First-principles data

Formula; Space group; Case; experimental value; Theory; Remark; net magnetization [Bohr magnetons per atom]
FeCuGa2; P4/mmm; uniaxially strained by -2.4% along [001]; -; DFT (LDA); doubtful: it relaxed to a cell whose proportions differ from the given one's by over 8%; 0.0
CaMnPH; P6_3mc; -; -; DFT-r2SCAN; not the ground state; 1.1
Ta3Nb2Fe; Cmmm; (001)-layered antiferromagnetic order; -; DFT-HSE06; -; 0.0
Mn2AuCuN; P4/mmm; -; -; BEEF-vdW; -; 0.0
UAsTe; I4/mmm; -; saturation moment per atom = 0.43 μB (magnetization); LDA (VWN); -; 0.6
Fe2P2O7; C2/m; +1% uniaxial strain along [010], other dimensions held; -; DFT (LDA); -; 0.7
VNi2Te6; C2/m; at 6 GPa; -; BEEF-vdW; -; 0.2
AgCrP2S6; P2/c; -; -; r2SCAN+rVV10; not the ground state; 0.3
FeNi4Cu2; C2/m; -; -; PBEsol+SOC; -; 0.7
WCo2Pt; I4/mmm; at 5 gigapascals; -; WC; -; 0.0
TaNb2Cr2N5; Imm2; at 10 gigapascals; -; DFT-HSE06; -; 0.5
Ce2FeO4; I4/mmm; -; -; DFT-r2SCAN; -; 0.8
Co2Pt4AuCu; P4mm; +1.5% biaxial strain in the (110) plane; -; DFT-HSE06; -; 0.7
LiFeF6; R-3; -; -; vdW-DF-cx; -; 0.4
Ni2CoGaO6; R3; -; -; DFT-r2SCAN; -; 0.2
CoPd7Pt; Imm2; (001)-layered antiferromagnetic order; -; DFT-PBEsol; -; 0.0